Computed values

With hybrid DFT (HSE06), we obtain for Mg3BiN (space group Pm-3m) a calculated least direct gap of 1.50 eV.
With DFT (r2SCAN), we obtain for the (001) surface plane of ordered Cd0.5Zn0.5Sb1.5As0.5 (space group P41, no. 76) a surface energy of 0.3 J/m².
With DFT (r2SCAN), we obtain for AuMgSb (space group P63mc, no. 186) a density of 8.36 g/cm³, a cohesive energy of 2.93 eV/atom and a states at Fermi level of 0.194 per eV per atom.
With DFT (PBEsol), we obtain for LaSiN2H (space group Pca21) a shear modulus of 79 GPa and a Young's modulus of 199 GPa.
With DFT (PBEsol), we obtain for Ti5O9 (space group C2/m) a net magnetic moment of 0.0 μB per atom.
With at 0 K, r2SCAN, we obtain for ordered K3Ta1.5Nb1.5O12B2 (space group Pm, no. 6) a largest clamped Pockels coefficient r of 32.79 pm/V, a largest clamped n³r over the permittivity along the field of 3.70 pm/V and a clamped n³r in the best direction of 273.9 pm/V.
With hybrid DFT (HSE06), we obtain for InCdMg5NaO8 (space group Pm, no. 6) a calculated least direct gap of 2.72 eV.
With DFT (r2SCAN), we obtain for spinel Al2CdS4 a shear modulus of 36.3 GPa and a Young's modulus of 95.7 GPa.
Calculations on Tb4Fe2O9 (space group P21/c) with DFT (r2SCAN) (remark: 4f moments left out) yield a net magnetic moment of 0.0 μB per atom.
With r2SCAN+U, we obtain for Cu3CsO2 (space group P-3m1, no. 164) a bulk modulus of 22 GPa.
With r2SCAN0, we obtain for Rb2Ge4O9 (space group P63/m, no. 176) a calculated band gap of 6.1 eV.
With HSEsol, we obtain for fergusonite NbYO4 (space group C2/c, no. 15) a calculated band gap of 5.2 eV. Experiment gives NbYO4 (C2/c) an optical gap of 4.4 eV (luminescence excitation spectrum).
Calculations on K3TlF6 (space group P21/c) (gap: G0W0) with the Bethe-Salpeter equation (on r2SCAN's bands) yield a binding energy of the lowest singlet exciton by the Bethe-Salpeter equation of 2.385 eV, a height of the first bright exciton above the lowest singlet of 461 meV, a separation of the lowest singlet from the first that isn't dark of 257 meV, a total oscillator strength of the first bright exciton of 0.51 per nm³, a best-polarised oscillator strength of the first bright exciton of 1.5 per nm³ and a height of the lowest singlet exciton above the lowest triplet of 1138.7 meV.
Calculations on PbCO3 (space group R32) with rev-vdW-DF2 yield a volume of 15 Å³ per atom. In experiments on PbCO3 (Pnma), the volume is 13.50 Å³/atom (diffraction).
Calculations on ZnCu2O4 (space group I41/a, no. 88) with r2SCAN+U yield a formation energy of -0.9 eV per atom.
With hybrid DFT (HSE06), we obtain for Ta2O5 (space group C2) a calculated least direct gap of 4.31 eV. As measured, Ta2O5 (Amm2) has a band gap of 4.0 eV (powder, diffuse reflectance).
With r2SCAN+rVV10, we obtain for Bi12LaSr15Br4 (space group Im-3m, no. 229) a volume of 38 Å³ per atom.
Calculations on Co4CuO5 (space group P-1, no. 2) with r2SCAN+U+rVV10 yield a net magnetic moment of 0.0 μB per atom.
Calculations on ThPbTeO6 (space group P212121, no. 19) (temperature: 300) with Boltzmann equation in r2SCAN yield a mean lattice thermal conductivity in r2SCAN at 300 K of 1.92 W/(m K), a lattice thermal conductivity in its worst direction at 300 K by the Boltzmann equation in r2SCAN of 1.77 W/(m K), a ratio of the best direction's lattice thermal conductivity to the worst's at 300 K by the Boltzmann equation in r2SCAN of 1.13, a mean width of the phonons, as a share of their frequency, in r2SCAN at 300 K of 2.4 % and a share of the lattice thermal conductivity that is tunnelling between modes at 300 K by the Boltzmann equation in r2SCAN of 17.05 %.
Calculations on Sc5Ta2B12 (space group Immm) with DFT (r2SCAN) (remark: the magnetic order is undecided) yield a net magnetic moment of 0.0 μB per atom.
With r2SCAN+D4, we obtain for Bi2Ge4Se7 (space group P-3, no. 147) a density of 6.09 g/cm³, an energy above competing phases of 11 meV/atom and a states at Fermi level of 0.04 per eV per atom.
With DFT (r2SCAN), we obtain for Ga2CoMn (space group P21/c, no. 14) a volume of 14 Å³ per atom. When Ga2CoMn (Fm-3m) is measured, the volume is 12.47 Å³/atom (diffraction).
Calculations on BeGaNS (space group P3m1) with DFT (r2SCAN) yield a shear modulus of 89 GPa and a Young's modulus of 220 GPa.
Calculations on the (100) surface of Sn4WO11 (space group P-1) with DFT (r2SCAN) yield a surface energy of 0.7 J/m².